With GAM, we obtain for YSi [No. 11] a volume of 20.3 Å³/atom.

With DFT (PBEsol), we obtain for NaRhF6 (sodium rhodium fluoride) [R-3, rhombohedral] a volume of 13.4 Å³/atom.

With DFT (PBEsol), we obtain for TiAgAl$_{2}$ [No. 123] a volume of 15.8 Å³/atom.

Calculations on beta-cristobalite SiO2 [I-42d] with BKS (force field) yield a volume of 16.9 Å³/atom. In the lab, SiO2 (P3221) shows a volume of 12.56 Å³/atom (298 K, diffraction).

Calculations on rock-salt GaN (+1% axial strain in the [001] direction) with BEEF-vdW yield a volume of 9.8 Å³/atom. In the lab, unstrained GaN (P63mc) shows a volume of 11.52 Å³/atom (diffraction).

Calculations on MgInAlTe$_{4}$ [No. 82] (-2% axial strain in the [100] direction) with PBEsol+D3 yield a volume of 31.6 Å³/atom.

Calculations on SbAlO$_{2}$S [No. 99] with BLYP yield a volume of 15.7 Å³/atom.

Calculations on V3W5 [Im-3m] with DFT (PBEsol) yield a volume of 14.6 Å³/atom.

With r²SCAN+D3(BJ), we obtain for TeSe$_{2}$ [No. 166] (+1.5% axial strain in the [1-100] direction) a volume of 28.1 Å³/atom.

With r2SCAN meta-GGA, we obtain for NH$_{4}$Cl [No. 215] a volume of 9.4 Å³/atom.

With HSE06 hybrid DFT, we obtain for AgTi$_{4}$ [No. 139] a volume of 17.3 Å³/atom.

Calculations on ordered Cd$_{0.25}$Zn$_{0.75}$S [No. 115] with r2SCAN meta-GGA yield a volume of 20.9 Å³/atom.